Computed values

rock-salt zirconium nitride [Fm-3m, cubic], P = 10 GPa by GGA-PBEsol => near-Fermi-level density of states (DOS, window half-width ≈ 0.2 eV) 0.311 states/eV per atom, average Fermi velocity 10.74 10⁵ m/s, Voigt–Reuss–Hill shear modulus 171.5 GPa, Young's modulus (Voigt–Reuss–Hill average) 434.9 GPa, elastic tensor component C11 681.1 GPa, elastic tensor component C12 128.3 GPa [lab value: ZrN (Fm-3m) at ambient pressure: C11 471 GPa (295 K, neutron scattering), C12 88 GPa (295 K, neutron scattering); ZrN (fcc, Fm-3m) at ambient pressure: Young's modulus 510 GPa; ZrN (rock salt, Fm-3m) at ambient pressure: shear modulus 153 GPa (average shear modulus)]
Nb2MoN3 [P-6m2] by GGA-PBEsol => near-Fermi-level density of states (DOS, window half-width ≈ 0.2 eV) 0.374 states/eV per atom, intraband plasma frequency ωp (isotropic average) 3.990 eV, ωp (basal plane) 4.347 eV, bare c-axis plasma frequency ωp,c 3.156 eV, ρ × λ (directional average) 12.30 10⁻¹⁶ Ω m², resistivity–mean free path product in the basal plane 10.90 10⁻¹⁶ Ω m²
TiTaIr2 intermetallic [P4/mmm, tetragonal] by r²SCAN => near-Fermi-level density of states (DOS, window half-width ≈ 0.2 eV) 0.566 states/eV per atom, average Fermi velocity 4.589 10⁵ m/s, intraband plasma frequency ωp (isotropic average) 5.352 eV, ωp (basal plane) 5.882 eV, bare c-axis plasma frequency ωp,c 4.090 eV, ρ × λ (directional average) 10.59 10⁻¹⁶ Ω m²
γ-titanium aluminide, P = 20 GPa by GGA-PBEsol => near-Fermi-level density of states (DOS, window half-width ≈ 0.2 eV) 0.836 states/eV per atom, average Fermi velocity 3.974 10⁵ m/s, intraband plasma frequency ωp (isotropic average) 5.449 eV, ωp (basal plane) 5.608 eV, bare c-axis plasma frequency ωp,c 5.116 eV, ρ × λ (directional average) 7.667 10⁻¹⁶ Ω m²
Heusler ScCu2Ga [Fm-3m, cubic] by DFT-LDA => near-Fermi-level density of states (DOS, window half-width ≈ 0.2 eV) 0.327 states/eV per atom, average Fermi velocity 6.220 10⁵ m/s, Voigt–Reuss–Hill shear modulus 48.44 GPa, Young's modulus (Voigt–Reuss–Hill average) 129.7 GPa, elastic tensor component C11 167.8 GPa, elastic tensor component C12 116.5 GPa
LaNi2Ge2 [I4/mmm] by GGA-PBEsol => near-Fermi-level density of states (DOS, window half-width ≈ 0.2 eV) 0.783 states/eV per atom
B27 titanium monosilicide by r²SCAN => near-Fermi-level density of states (DOS, window half-width ≈ 0.2 eV) 0.275 states/eV per atom
ZrMoGe2 [R-3m] by r²SCAN => near-Fermi-level density of states (DOS, window half-width ≈ 0.2 eV) 0.588 states/eV per atom, average Fermi velocity 3.222 10⁵ m/s
rutile-type palladium(II) fluoride [P42/mnm, tetragonal] by optB88-vdW => near-Fermi-level density of states (DOS, window half-width ≈ 0.2 eV) 0.825 states/eV per atom
ScNi [Pm-3m] by r²SCAN+rVV10 => near-Fermi-level density of states (DOS, window half-width ≈ 0.2 eV) 0.615 states/eV per atom, average Fermi velocity 6.547 10⁵ m/s
SnCu intermetallic [P63/mmc, hexagonal], using the AlCu cell parameters by rev-vdW-DF2 => near-Fermi-level density of states (DOS, window half-width ≈ 0.2 eV) 0.433 states/eV per atom, average Fermi velocity 9.033 10⁵ m/s
nickeline (NiAs) [P63/mmc] by optB88-vdW => near-Fermi-level density of states (DOS, window half-width ≈ 0.2 eV) 0.604 states/eV per atom, average Fermi velocity 5.541 10⁵ m/s
sudburyite (palladium antimonide), +3% biaxial strain parallel to (0001), zero out-of-plane strain by PBE+rVV10L => near-Fermi-level density of states (DOS, window half-width ≈ 0.2 eV) 0.515 states/eV per atom, average Fermi velocity 7.536 10⁵ m/s, E_strained − E_unstrained 26.83 meV/atom, average of the two in-plane principal stresses (tension taken as positive) 6.273 GPa
MgLa intermetallic [Pm-3m, cubic], using the MgY cell parameters by DFT-LDA => near-Fermi-level density of states (DOS, window half-width ≈ 0.2 eV) 0.867 states/eV per atom, average Fermi velocity 4.712 10⁵ m/s, intraband plasma frequency ωp (isotropic average) 4.845 eV, ρ × λ (directional average) 11.24 10⁻¹⁶ Ω m²
Zn3NSb [Pm-3m] by RPBE => near-Fermi-level density of states (DOS, window half-width ≈ 0.2 eV) 0.208 states/eV per atom
B2 TiRu, (110) in-plane biaxial strain of +1% by GGA-PBEsol => near-Fermi-level density of states (DOS, window half-width ≈ 0.2 eV) 0.253 states/eV per atom, average Fermi velocity 7.245 10⁵ m/s, intraband plasma frequency ωp (isotropic average) 4.880 eV, ρ × λ (directional average) 14.89 10⁻¹⁶ Ω m², E_strained − E_unstrained 3.326 meV/atom, average of the two in-plane principal stresses (tension taken as positive) 3.801 GPa
nickel(II) telluride (NiTe) [P63/mmc, hexagonal], using the PdTe cell parameters by DFT-LDA (remark: doubtful) => near-Fermi-level density of states (DOS, window half-width ≈ 0.2 eV) 0.672 states/eV per atom
fcc copper, (001) in-plane biaxial strain of +2.25% by RPBE => near-Fermi-level density of states (DOS, window half-width ≈ 0.2 eV) 0.301 states/eV per atom, average Fermi velocity 11.14 10⁵ m/s, intraband plasma frequency ωp (isotropic average) 8.902 eV, ωp (basal plane) 8.925 eV, bare c-axis plasma frequency ωp,c 8.855 eV, ρ × λ (directional average) 6.980 10⁻¹⁶ Ω m² [lab value: unstrained Cu (Fm-3m): plasma energy 8.9 eV, plasma energy 9.3 eV (bulk, Drude parameter)]
hafnium niobium carbide (HfNbC) [R3m, rhombohedral] by AM05 => near-Fermi-level density of states (DOS, window half-width ≈ 0.2 eV) 0.652 states/eV per atom, average Fermi velocity 3.871 10⁵ m/s
LuIn3 intermetallic [Pm-3m, cubic] by DFT-LDA => near-Fermi-level density of states (DOS, window half-width ≈ 0.2 eV) 0.421 states/eV per atom
fluorite-type lanthanum dihydride [Fm-3m, cubic], (001) in-plane biaxial strain of +1% by r²SCAN => near-Fermi-level density of states (DOS, window half-width ≈ 0.2 eV) 0.307 states/eV per atom, average Fermi velocity 5.300 10⁵ m/s, intraband plasma frequency ωp (isotropic average) 3.944 eV, ωp (basal plane) 3.904 eV, bare c-axis plasma frequency ωp,c 4.023 eV, ρ × λ (directional average) 17.46 10⁻¹⁶ Ω m² [lab value: LaH2 (Fm-3m): plasma energy 3.88 eV (film, ellipsometry)]
Nb2TiC3 [P-3m1] by r²SCAN => near-Fermi-level density of states (DOS, window half-width ≈ 0.2 eV) 0.314 states/eV per atom
rock-salt ScAs [Fm-3m], -1% biaxial strain in the (001) plane by GGA-PBEsol => near-Fermi-level density of states (DOS, window half-width ≈ 0.2 eV) 0.138 states/eV per atom, intraband plasma frequency ωp (isotropic average) 3.220 eV, ωp (basal plane) 3.234 eV, bare c-axis plasma frequency ωp,c 3.191 eV, ρ × λ (directional average) 35.72 10⁻¹⁶ Ω m², resistivity–mean free path product in the basal plane 35.43 10⁻¹⁶ Ω m²
IrCuAl2 intermetallic [P-6m2, hexagonal] by GGA-PBEsol => near-Fermi-level density of states (DOS, window half-width ≈ 0.2 eV) 0.552 states/eV per atom, Voigt–Reuss–Hill shear modulus 74.10 GPa, Young's modulus (Voigt–Reuss–Hill average) 192.8 GPa, elastic tensor component C11 250.7 GPa, elastic tensor component C12 94.00 GPa, elastic tensor component C13 118.6 GPa